{"compound": "oP10-FeB4", "method": "r2SCAN", "theoretical band gap [eV]": 0.00, "experiment": "band gap 0 eV (a metal, no gap)"}